Formula, Space group, System, Method, Remark, Mean atomic volume [A^3/atom], expt.
CaMnZn, P4/nmm, -, LDA, -, 19.5, -
Cd3Zn2Se5, R3m, +1% biaxial strain in the (11-20) plane, SevenNet-0 (machine-learned potential), -, 27.6, -
rhombohedral BaTiO3, -, -, AM05, -, 13.0, volume 12.84 Å³/atom (diffraction)
rhombohedral Ni3S2, -, +3% biaxial strain parallel to (0001), MACE-MPA-0 (machine-learned potential), -, 13.9, unstrained Ni3S2 (R32): volume 13.50 Å³/atom (diffraction)
B2 CoAl, -, +1% biaxial strain parallel to (110), AM05, -, 11.4, -
CdZn3O4, P3m1, -, PBE, -, 13.5, -
HfW2VO8, P-4m2, -, r2SCAN, -, 12.0, -
InGa2Sb2As, Imm2, -, PBEsol, doubtful, 28.4, -
LaAlO3, I4/mcm, +3% uniaxial strain along [001], PBE, -, 11.2, unstrained LaAlO3 (Pm-3m): volume 11.08 Å³/atom (diffraction)
ZrNbF6, Fm-3m, +3% biaxial strain parallel to (001), PET-OMat-S (machine-learned potential), -, 20.3, -
TiNb3Ru4, Cmmm, -1% uniaxial strain along [100], PBE, -, 15.5, -
TiMoN2, P-3m1, at 15 GPa, PBEsol, -, 9.2, -
face-centered cubic Pt, -, under 3 GPa, PET-OMat-S (machine-learned potential), -, 15.5, Pt (Fm-3m) at ambient pressure: volume 15.08 Å³/atom (diffraction)
GaAlSb2, Pmn21, -, PBE, -, 30.0, -
CdSnO3, R32, -, PET-MAD-S 1.6+D3(BJ) (machine-learned potential), -, 12.8, -
InGa2AlSb4, P1, "P1 ordering, 56% unlike pairs", MACE-MPA-0 (machine-learned potential), -, 31.3, -
B20 CoSi, P213, -, PBEsol, -, 10.5, -
pyrochlore La2Hf2O7, Fd-3m, -, PET-MAD-S 1.6 (machine-learned potential), -, 14.1, -
Li4SnSiP4, Amm2, under 6 GPa, PBEsol, -, 16.1, -
Ti4CN3, P4/mmm, -2% uniaxial strain along [001], PET-OMAD-S (machine-learned potential), -, 9.3, -
Fe5Co4Pd, P4/mmm, +0.5% biaxial strain in the (001) plane, EAM (force field), doubtful: it relaxed to a cell whose proportions differ from the given one's by over 8%, 11.7, -
Cd4Hg2SeS5, P3m1, +1.5% biaxial strain in the (11-20) plane, PBEsol, -, 25.8, -
In3NAs2, Imm2, +1% biaxial strain parallel to (001), PET-OMAD-S+D3(BJ) (machine-learned potential), -, 22.7, -
LuLaRu6Si4, P6/mmm, under 3 GPa, r2SCAN, -, 16.0, -
CaMgAsCl, Pmm2, -, PBE+SOC, -, 24.7, -
Cd2SeTe, P2, -, Stillinger-Weber (force field), -, 29.1, -
Al8C5, R-3m, -, r2SCAN, -, 11.9, -
CdPbSn, Fmmm, -, MACE-MPA-0 (machine-learned potential), -, 28.2, -
simple cubic Bi, Pm-3m, -, LDA, -, 32.8, "Bi (R-3m): volume 35.07 Å³/atom (78 K, diffraction)"
Sc3TiAl2O9, P4/mmm, -, vdW-DF-C09, -, 10.1, -
PrLiOS, P4/nmm, -, CHGNet 0.3.0 (machine-learned potential), -, 17.3, -
Hg8SeS4Te3, Cmm2, -, PBEsol, -, 25.4, -